Calculated properties

[PBE] willemite-II trisilicon tetranitride [I-43d]: density ρ = 3.411 g/cm3, ⟨dNN⟩ = 1.756 Å, lattice parameter a = 6.489 Å, smallest separation between any silicon atom and another atom = 1.756 Å [experiment: Si3N4 (phase not stated): density 3.18 g/cm³ (ceramic, >99% pure)]
[PBEsol] AgMg [R-3m]: density ρ = 6.066 g/cm3, ⟨dNN⟩ = 2.884 Å, lattice parameter a = 3.014 Å, c-axis length = 13.80 Å, average distance from the Mg site to its 12 nearest neighbors = 2.949 Å [experiment: AgMg (beta', Pm-3m): density 6.013 g/cm³ (single crystal, 350 K)]
[PBEsol] Zn2NbAsO7 [C2/m]: density ρ = 4.880 g/cm3, ⟨dNN⟩ = 1.817 Å, lattice parameter a = 10.72 Å, length of lattice vector b = 8.634 Å, c-axis length = 6.570 Å, conventional unit-cell parameter β = 113.3 °
[r2SCAN] RhCu5Al6 [Pmmm]: density ρ = 6.218 g/cm3, ⟨dNN⟩ = 2.556 Å
[PBE] ordered Sc0.75Al0.25N [Pmmm]: density ρ = 4.168 g/cm3, ⟨dNN⟩ = 2.176 Å, lattice parameter a = 3.119 Å, length of lattice vector b = 4.468 Å, c-axis length = 6.230 Å, average distance from the Al site to its 6 nearest neighbors = 2.168 Å
[LDA] B3Al3PSb5 [P3m1]: density ρ = 4.848 g/cm3, ⟨dNN⟩ = 2.306 Å, lattice parameter a = 3.887 Å, c-axis length = 19.72 Å, average distance from the B site to its 4 nearest neighbors = 2.307 Å
[PBEsol] LiAg2Ge [Fm-3m]: density ρ = 7.821 g/cm3, ⟨dNN⟩ = 2.731 Å, lattice parameter a = 6.306 Å, average distance from the Ag site to its 8 nearest neighbors = 2.731 Å [experiment: a = 6.326 Å (diffraction)]
[PBE] TiMoN2 [P-6m2], P-6m2 ordering, 6% unlike pairs: density ρ = 7.157 g/cm3, ⟨dNN⟩ = 2.154 Å, lattice parameter a = 2.901 Å, c-axis length = 21.88 Å
[r2SCAN] La3Co2 [R-3]: density ρ = 7.108 g/cm3, ⟨dNN⟩ = 2.665 Å, lattice parameter a = 8.965 Å, c-axis length = 16.15 Å, average distance from the Co site to its 9 nearest neighbors = 2.995 Å
[PBEsol] CdNiSeTe [R3m]: density ρ = 6.453 g/cm3, ⟨dNN⟩ = 2.429 Å, lattice parameter a = 3.959 Å, c-axis length = 21.48 Å, average distance from the Ni site to its 4 nearest neighbors = 2.370 Å
[PBEsol] δ-titanium(III) nitride, -3% axial strain in the [001] direction: density ρ = 5.644 g/cm3, ⟨dNN⟩ = 2.039 Å, shortest Ti–neighbor distance in the first coordination shell = 2.039 Å, first-shell Ti bond distance (max.) = 2.113 Å, ⟨ε⊥⟩ = 0.516 % [experiment: unstrained TiN (Fm-3m): density 5.43 g/cm³ (theoretical density)]
[PBE] CuPt-ordered In0.5Ga0.5Sb: density ρ = 5.341 g/cm3, ⟨dNN⟩ = 2.741 Å, lattice parameter a = 4.545 Å, c-axis length = 22.32 Å, average distance from the Ga site to its 4 nearest neighbors = 2.739 Å
[PBEsol] PbSrHfZrO6 [F-43m]: density ρ = 7.822 g/cm3, ⟨dNN⟩ = 2.229 Å, lattice parameter a = 8.247 Å, average distance from the Pb site to its 12 nearest neighbors = 2.916 Å
[PBEsol] CoFePt6 [I4/mmm]: density ρ = 18.83 g/cm3, ⟨dNN⟩ = 2.712 Å, lattice parameter a = 5.448 Å, c-axis length = 7.636 Å, average distance from the Co site to its 12 nearest neighbors = 2.716 Å
[PBEsol] SrZnF4 [P4/mmm]: density ρ = 4.871 g/cm3, ⟨dNN⟩ = 2.275 Å, lattice parameter a = 3.765 Å, c-axis length = 5.507 Å, average distance from the Zn site to its 8 nearest neighbors = 2.245 Å
[PBE] Sc5YN6 [C2/m]: density ρ = 4.558 g/cm3, ⟨dNN⟩ = 2.259 Å, lattice parameter a = 16.85 Å, length of lattice vector b = 3.244 Å, c-axis length = 5.623 Å, conventional unit-cell parameter β = 109.5 °